Calculated properties

Tersoff (force field) gives GeSi$_3$ (space group P3m1) (under uniaxial strain of +1.6% in the [0001] direction) (remark: without LO-TO splitting) a top zone-centre optical mode of 513 cm⁻¹. Experiment gives Si0.75Ge0.25 (diamond-type random alloy, Fd-3m) a highest zone-centre phonon of 502 cm⁻¹ (film, 300 K, Raman scattering). DFT-PBEsol gives FeCoNi$_6$ (space group P4/mmm) a net spin moment of 1.0 μB/atom. DFT (LDA) gives 2H-tin disulfide (space group P-3m1) ((0001) biaxial strain, ε$_∥$ = +1.6%, ε$_⊥$ = 0) a hole eff. mass (directional harmonic avg.) of 0.402 m₀, a strain energy of 5.555 meV per atom and an average in-plane stress (σ$_{xx}$ + σ$_{yy}$)/2 (tensile > 0) of 2.514 GPa. DFT-PBE gives CuCo2O4 (space group Fd-3m) (+1.6% biaxial strain in the (001) plane, other dimensions held) a mean distance to the closest neighbouring atom of 1.939 Å, a shortest bond length from O to its first coordination sphere of 1.929 Å and a maximum first-shell bond length around oxygen of 1.999 Å. DFT-HSE06 gives HfTiCl8 (space group P2) (+1.5% uniaxial strain along [001]) a theoretical band-gap energy of 3.6 eV. DFT-PBE gives Ga$_2$AlPSb$_2$ (space group P3m1) (with the lattice vectors of Ga$_2$AlAsSb$_2$) a theoretical band-gap energy of 0.0 eV. DFT-PBEsol gives WMo$_6$C$_7$ (space group P-6m2) (-1.6% equibiaxial strain in (11-20)) an electronic density of states near the Fermi level (within about 0.4 eV) of 0.212 states/eV per atom, a strain energy of 13.93 meV per atom and an average in-plane stress (σ$_{xx}$ + σ$_{yy}$)/2 (tensile > 0) of -13.93 GPa. DFT-PBEsol predicts that NaIO$_2$H$_2$ (space group Cmcm) has a theoretical minimum direct band gap of 2.503 eV. PBE+U gives Ba3V2AlO9 (space group Cm) an atomic volume of 13 Å3/atom. DFT-HSE06 gives tin tetrachloride (space group C2/c) a theoretical minimum direct band gap of 3.530 eV. PBE+D3(BJ) predicts that TaWMo2Se8 (space group Pmm2) (+1% biaxial strain in the (010) plane) has an atomic volume of 20 Å3/atom. DFT-PBEsol gives CoPt$_2$Ni (space group Pmmm) (-3% equibiaxial strain in (001)) a theoretical band-gap energy of 0.0 eV. MACE-MPA-0 (machine-learned potential) predicts that Sr$_2$ZrRuO$_6$ (space group I4/m) has a lowest optical phonon frequency at Γ (imaginary shown as negative) of -44.44 cm⁻¹. DFT-PBEsol predicts that Ge$_2$Si (space group Pmn2$_1$) has a theoretical band-gap energy of 0.4 eV. DFT-PBE gives Cu2IrGa (space group Fm-3m) (at 20 GPa) a theoretical band-gap energy of 0.0 eV. DFT-PBE predicts that WZrN$_2$ (space group P6$_3$/mmc) (with the lattice vectors of WMoN$_2$) has an electronic density of states near the Fermi level (within about 0.2 eV) of 0.450 states/eV per atom. WC predicts that BiRuO$_3$ (space group R3c) (+1.5% [0001] uniaxial strain, lateral dimensions fixed) has a theoretical band-gap energy of 0.0 eV. DFT-PBE gives Mg$_2$CdZnTe$_4$ (space group Pm) an ε$_s$ of 10. revPBE gives Pt2CuAl6 (space group I4/mmm) an electronic density of states near the Fermi level (within about 0.2 eV) of 0.366 states/eV per atom. EAM (force field) gives MgAg (space group R-3m) (remark: doubtful: it relaxed to a cell whose proportions differ from the given one's by over 8%) a B$_0$ of 64 GPa. When MgAg (beta', Pm-3m) is measured, the bulk modulus is 68.6 GPa (single crystal, 77 K, from single-crystal elastic constants). DFT-PBE gives barium hydride fluoride (space group F-43m) (remark: doubtful) a hole eff. mass (directional harmonic avg.) of 6.681 m₀. PET-MAD-S 1.6 (machine-learned potential) predicts that In2AlAs3 (space group I-4m2) (on the lattice of In2AlP3) has a Hill shear modulus of 28.27 GPa, an isotropic Young's modulus in the Voigt–Reuss–Hill (VRH) scheme of 76.99 GPa, a C$_{11}$ of 137.6 GPa, a C$_{12}$ of 59.45 GPa, a C$_{13}$ of 81.54 GPa and a C$_{33}$ of 115.6 GPa. DFT (LDA) gives HfTiO4 (space group Pmc21) a unit-cell parameter a of 3.810 Å, a unit-cell edge length b of 9.252 Å, a unit-cell parameter c of 6.075 Å, a D$_{calc}$ of 4.503 g/cc and a mean distance to the closest neighbouring atom of 1.879 Å. When HfTiO4 (Pbcn) is measured, the density is 7.21 g/cm³. DFT (LDA) predicts that B$_2$NP (space group R3m) (+1.6% equibiaxial strain in (11-20)) (remark: without LO-TO splitting) has a top zone-centre optical mode of 968 cm⁻¹.